| Crystal | Symmetry | System | expt. | Theory | Remark | Result |
|---|---|---|---|---|---|---|
| NbO2F | Cc | - | NbO2F (ReO3 type, Pm-3m): optical gap = 3.1 eV (diffuse reflectance) | rVV10 | - | calculated min. direct gap 2.413 eV |
| Pt2Mo-type Ni₂V | #71 | - | volume = 11.57 Å³/atom (diffraction) | WC | - | cell volume per atom 11 Å³/atom |
| AuCuIn2O4 | P-6m2 | at 4 GPa | - | PBEsol | - | cell volume per atom 14 Å³/atom |
| rhombohedral Ag₃Cs₃Sb₂ | #166 | - | - | r²SCAN | without LO-TO splitting | highest optical phonon frequency at Γ 194 cm⁻¹ |
| rhombohedral LuNaS₂ | #166 | +1.5% isotropic strain within the (0001) plane | - | PBEsol | - | softest optical mode frequency at q = 0 (negative if unstable) 118.2 cm⁻¹; relative permittivity εr (electronic contribution, averaged over directions) 5.447; polarization-averaged long-wavelength refractive index 2.334; Δn (ne − no) -0.343 |
| monoclinic TaZrS₄ | #8 | - | - | r²SCAN | - | near-Fermi-level density of states (DOS, window half-width ≈ 0.2 eV) 0.833 states/eV per atom |
| tetragonal GeSe₂ | #136 | - | GeSe2 (orthorhombic): density = 4.345 g/cm³ | r²SCAN | - | theoretical density 5.367 g/cc; mean distance to the closest neighbouring atom 2.512 Å; lattice parameter along the a axis 6.189 Å; lattice constant c 3.725 Å; Se-site bond length averaged over the 3 nearest neighbours 2.572 Å |
| monoclinic SnSiO₄ | #13 | - | - | r²SCAN | - | bulk modulus K 255 GPa |